DFT results

Cr2Ru3Ir3 [Fmmm]
functional: r2SCAN meta-GGA
remark: doubtful
volume: 13.7 Å³ per atom

AgSnGaF6 [P312], (11-20) plane strained biaxially by -2%
functional: r2SCAN meta-GGA
volume: 15.1 Å³ per atom

KRbPdO2 [C2/m]
functional: SevenNet-l3i5+D3(BJ) (machine-learned potential)
volume: 17.3 Å³ per atom

wurtzite AlAs [P63mc], uniaxial strain ∥ [0001]: -1.2%
functional: DFT (PBEsol)
volume: 22.8 Å³ per atom
expt.: unstrained AlAs (F-43m): volume 22.67 Å³/atom (diffraction)

MgHfPd2 [Fm-3m], (111) plane strained biaxially by +3%
functional: AM05
volume: 17.2 Å³ per atom

Mg4ZnO5 [R-3m], -0.8% biaxial strain in the (0001) plane
functional: PET-OMAD-S (machine-learned potential)
volume: 9.3 Å³ per atom

LaScIn2O6 [R-3]
functional: r2SCAN+rVV10
volume: 15.0 Å³ per atom

Pb2ZnSeTe2 [I-4m2]
functional: LAK
volume: 40.1 Å³ per atom

ordered Cs0.5Rb0.5CdP [P-3m1]
functional: r2SCAN meta-GGA
volume: 31.5 Å³ per atom

TiC [P-6m2]
functional: DFT (PBEsol)
volume: 10.5 Å³ per atom
expt.: TiC (Fm-3m): volume 10.13 Å³/atom (diffraction)

ordered Si0.75Ge0.25O2 [Pmmm]
functional: HSE06 hybrid DFT
volume: 8.1 Å³ per atom

ordered Sr0.75Ca0.25Cl2 [I4/mmm]
functional: r2SCAN+D3(BJ)-ATM
volume: 27.3 Å³ per atom

CsLiCdS2 [P3m1]
functional: r2SCAN meta-GGA
volume: 26.3 Å³ per atom

ordered Mg0.25Cd0.5Zn0.25S [P-42m]
functional: PET-OMat-S+D3(BJ) (machine-learned potential)
volume: 22.9 Å³ per atom

SnSi5 [Imm2]
functional: PET-OMAD-S (machine-learned potential)
volume: 22.0 Å³ per atom

TlNbO3 [P4mm]
functional: HSE06 hybrid DFT
volume: 16.6 Å³ per atom

ScIr2Ga [Fm-3m], (110) plane strained biaxially by -2%
functional: HSE06 hybrid DFT
volume: 14.5 Å³ per atom

Zr3RuAl3Sn2 [P-62m]
functional: MACE-MPA-0 (machine-learned potential)
volume: 19.6 Å³ per atom

Ba4Sb2O [I4mm]
functional: SCAN
volume: 36.5 Å³ per atom
expt.: Ba4Sb2O (I4/mmm): volume 33.55 Å³/atom (diffraction)

ordered In0.6Al0.4P0.6As0.4 [R3m], P = 1.5 GPa
functional: r2SCAN meta-GGA
volume: 24.1 Å³ per atom

CuAuIn4 [P4/mmm]
functional: r2SCAN meta-GGA
volume: 22.2 Å³ per atom

Sn3C [Imm2]
functional: DFT-LDA
volume: 24.4 Å³ per atom

A15 Nb3Ge [Pm-3n]
functional: TM
volume: 16.8 Å³ per atom
expt.: volume 17.25 Å³/atom (diffraction)

CaNiPN [P4/nmm]
functional: OFR2
volume: 13.3 Å³ per atom